Formula; Symmetry; Theory; Mean atomic volume [Å³/atom]; observed
Sn2SeBr2; P21/m; r2SCAN+rVV10; 30.9; -
Zn(SeCN)2; P212121; DFT-r2SCAN; 22.8; -
Nb2Hf; I4/mmm; DFT-r2SCAN; 19.4; -
AuLa4SbO4; P4/mmm; DFT-r2SCAN; 22.1; -
SmRbSe2; R-3m; r2SCAN+rVV10; 31.5; volume 31.26 Å³/atom (153 K, diffraction)
Sc2BiSb; R-3m; DFT-r2SCAN; 26.3; -
Hf2BaSe4; P2/m; r2SCAN+rVV10; 27.3; -
MgLa5; R32; DFT-r2SCAN; 34.8; -
WAsSe; R-3m; DFT-r2SCAN; 20.6; -
Ag2Yb; Imma; DFT-r2SCAN; 22.2; volume 22.93 Å³/atom (diffraction)
BeSiAs2; P-4m2; DFT-r2SCAN; 18.9; -
Ga2Ir3La; P6/mmm; DFT-r2SCAN; 18.0; -